First-principles data

When Zn$_3$In$_2$S$_6$ [P3m1] is calculated with r2SCAN+rVV10, the net moment is 0.0 μB/atom. When Sc$_2$Ni$_2$Hg (010) [Cmmm] is calculated with RPBE, the adsorption energy of H by RPBE is -0.733 eV, the adsorption energy of CO by RPBE is -1.67 eV and the adsorption energy of H less that of CO by RPBE is 0.93 eV. When Ca$_7$Ga$_3$N$_2$ [Cmmm] is calculated with GGA-PBEsol, the volume is 22 Å³/atom. Experimentally, Pt2Si (I4/mmm) has a work function of 5.6 eV. We ran r2SCAN+rVV10 on the (101) surface plane of Pt$_2$Si (diplatinum silicide) [I4/mmm] and found that its work function is 5.0 eV. We ran r²SCAN on MnCoP$_2$ (111) [Pmc2$_1$] and found that its surface energy is 1.5 J/m2. We ran r²SCAN on Zr$_2$TcRh [Fm-3m] and found that its net moment is 0.0 μB/atom. We ran a hybrid's calculation of manganese's light (HSE06 ΔSCF on r2SCAN+U's structure, scaled to measurement) on MgGa$_2$SiN$_4$ [Pmn2$_1$] and found that its energy of Mn²⁺'s emission is 2.103 eV. We ran r²SCAN on Tb$_2$Cd$_7$ (0001) [P-3m1] (remark: on (0001), O next to Tb, H to Cd and Tb) and found that its barrier to splitting adsorbed H2O in r2SCAN is 0.91 eV, its barrier to splitting gaseous H2O in r2SCAN is 0.64 eV and its transition-state energy for splitting H2O in r2SCAN is 0.637 eV. We ran r²SCAN on Hf$_{15}$Ti$_{16}$FeAl$_{16}$ [P-3m1] and found that its volume is 18 Å³/atom. When Ta$_2$V$_3$Ru [P-3m1] is calculated with r2SCAN+rVV10 (remark: 51% if the elements aren't told apart), the share of the equilibrium shape on its main form of face is 27 %. When PrGd$_7$Ga$_8$O$_{24}$ [Cm] is calculated with r²SCAN, the density is 8.03 g/cm³ and the energy above competing phases is 24 meV/atom. We ran HSE on CuAlP$_2$S$_6$ [R3] and found that its theoretical band gap is 3.2 eV. When the (110) surface plane of RbBePO$_4$ (rubidium beryllium phosphate) [Pna2$_1$] is calculated with r²SCAN, the surface energy is 0.6 J/m2. We ran HSE on monoclinic FePO4 [P21/c] and found that its net moment is 0.0 μB/atom. Experiment gives AuI (P42/ncm) a bulk modulus of 18.1 GPa (295 K, synchrotron powder XRD in a diamond-anvil cell to 3.3 GPa). When AuI (gold(I) iodide) [P4$_2$/ncm] is calculated with r2SCAN+rVV10, the bulk modulus is 18 GPa. We ran r²SCAN on Gd8Al7SiO24 [P-1] and found that its theoretical band gap is 0.0 eV. We ran r²SCAN on CaTi$_4$Rh$_5$ [P4/mmm] and found that its volume is 16 Å³/atom. We ran the study of adsorption in HSE06+D4 (starting from r2SCAN's structures) on ZrTaN (110) [P4/nmm] and found that its adsorption energy of CO by HSE06+D4 is -3.319 eV. We ran r2SCAN+rVV10 on Zr$_2$CoCuSn$_2$ [P3m1] and found that its bulk modulus is 120 GPa. When Zr$_5$Al$_3$N [P6$_3$/mcm] is calculated with GGA-PBEsol, the net moment is 0.0 μB/atom. When Pt$_3$Ge$_2$ [Pnma] is calculated with r²SCAN, the elongation of the equilibrium shape is 1.15, the flatness of the equilibrium shape is 1.27, the share of the equilibrium shape on its main form of face is 23 %, the mean surface energy of the equilibrium shape is 1.21 J/m², the formation energy of a 5 nm particle is -0.283 eV per atom and the sphericity of the equilibrium shape is 0.93. When HgCd3 [P63/mmc] is calculated with r2SCAN+rVV10, the volume is 22 Å³/atom. We ran r²SCAN on V$_2$Mn$_3$Ga [P-3m1] and found that its net moment is 0.7 μB/atom. We ran RPBE on the (100) surface of Zr3InN [Pm-3m] (remark: on the Zr2N side of (100), with the saddle 1.95 eV below the gas) and found that its barrier to splitting gaseous N2 in RPBE is 0.00 eV. We ran RPBE on Mg$_3$NiGa$_3$ (20-1) [C2/m] and found that its adsorption energy of H by RPBE is 0.05 eV. When Ac3Cd2In3 [Cmcm] is calculated with r²SCAN, the energy of formation is -0.6 eV/atom. When a Na interstitial in Ba$_7$SrTi$_8$O$_{24}$ [I4mm] is calculated with a hydrogen-like model (on r2SCAN's band mass) (remark: a hydrogen-like estimate), the defect's donor level, below the conduction-band bottom is 0.00 eV and the defect's deepest level, from the nearer band edge is 0.00 eV. When NaEuOsH$_6$ [F-43m] is calculated with r²SCAN, the largest atomic moment is 6.32 μB, the magnetisation is 0.74 T, the size of the spin polarisation at Fermi level is 100 % and the lead of parallel spins over the best other order is 25 meV per magnetic atom. When Ti$_2$GaC MAX phase (10-10) [P6$_3$/mmc] is calculated with r²SCAN (remark: on (10−10), with the saddle 0.54 eV below the gas), the barrier to splitting gaseous H2O in r2SCAN is 0.00 eV. When the (10-1) surface of LiBa2ReN4 [P21/m] is calculated with r²SCAN, the surface energy is 0.3 J/m2. We ran r²SCAN on La$_2$Cu$_2$Sn [Cmmm] and found that its volume is 24 Å³/atom. When Li2ZnI4 [Pnma] is calculated with r2SCAN+rVV10, the bulk modulus is 19 GPa.